First-principles data

## HfSSe, freestanding sheet
rSCAN results
remark: doubtful
ionization potential: 6.0 eV

## Bi in Im-3m
LDA results
volume: 29 Å³ per atom
measured: Bi (R-3m): volume 35.07 Å³/atom (78 K, diffraction)

## GdPtHgMg in F-43m, under an applied pressure of 1.5 GPa
PBEsol results
density of states within about 0.2 eV of the Fermi level: 0.605 states/eV per atom
spin polarisation near the Fermi level: -4.89 %
largest spin moment on one atom: 6.981 μB

## Cd3ZnSe4 in P3m1
Stillinger-Weber (force field) results
lowest optical phonon at the zone centre (negative if imaginary): 46.00 cm⁻¹

## La2MnFeO6 in R-3
PET-OMat-S (machine-learned potential) results
remark: not the ground state
volume: 12 Å³ per atom

## HfZrSi2O8 in Immm
r2SCAN results
energy of formation: -3.2 eV per atom

## Pb5Se2Te3 in C2/m, (001) in-plane biaxial strain of +1%, no out-of-plane cell relaxation
LDA results
remark: doubtful: the gap is so narrow that the bands may be inverted
hole mass (harmonic mean over directions): 0.081 m_e

## Li2TiF6 in P42/mnm, -4.5% biaxial strain in the (001) plane
PET-MAD-S 1.6 (machine-learned potential) results
lowest optical phonon at the zone centre (negative if imaginary): 37.62 cm⁻¹

## NaMg4LaSb4 in P2/m
HSE06@PBE results
calculated band gap: 0.9 eV

## Pb2ScVO6 in Amm2
PBEsol results
calculated smallest direct gap: 2.231 eV

## Si4GeSn3 in P2
r2SCAN results
volume: 25 Å³ per atom

## Zn5SSe3Te in Imm2, (001) plane strained biaxially by -0.8%
Stillinger-Weber (force field) results
volume: 23 Å³ per atom

## Bi2Te3 in R-3m
PBE+D3(BJ) results
volume: 34 Å³ per atom
measured: volume 33.95 Å³/atom (diffraction)

## MnCdTe2 in R3m, in the ferromagnetic phase
PBEsol results
volume: 32 Å³ per atom

## WMoS4 in P-6m2
GFN1-xTB (tight binding) results
remark: doubtful: it relaxed to a cell whose proportions differ from the given one's by over 8%
volume: 17 Å³ per atom

## PtNi3Al4 in Cmmm, under +1.5% shear between [001] and [010]
rev-vdW-DF2 results
density of states within about 0.2 eV of the Fermi level: 0.370 states/eV per atom

## YNbO4 in Cmmm, under an applied pressure of 12 GPa
PBE results
hole mass (harmonic mean over directions): 2.163 m_e

## FeCo2Pd2 in I4/mmm
MACE-MPA-0 (machine-learned potential) results
elastic constant C44: 100.9 GPa
Poisson's ratio (Hill average): 0.345
longitudinal speed of sound in a polycrystal: 4.799 km/s
transverse speed of sound in a polycrystal: 2.333 km/s
elastic Debye temperature: 330.2 K

## CdGe2I6 in P-3m1
optB88-vdW results
calculated band gap: 2.1 eV

## MgCo7O8 in P3m1
SevenNet-0 (machine-learned potential) results
remark: not the ground state
lowest optical phonon at the zone centre (negative if imaginary): 33.19 cm⁻¹

## Hf2SSe3 in P3m1
PET-MAD-S 1.6+D3(BJ) (machine-learned potential) results
volume: 24 Å³ per atom

## Ti2SiGe in Pmmm, -2% [001] uniaxial strain
MACE-MPA-0 (machine-learned potential) results
energy relative to the unstrained cell: 1.428 meV/atom
uniaxial stress, positive in tension: -1.413 GPa

## SiGe in Cm
Tersoff (force field) results
bulk modulus: 86 GPa

## AlNbO4 in Pbcn, (001) plane strained biaxially by -1.2%
r2SCAN results
remark: without LO-TO splitting
top optical phonon: 873 cm⁻¹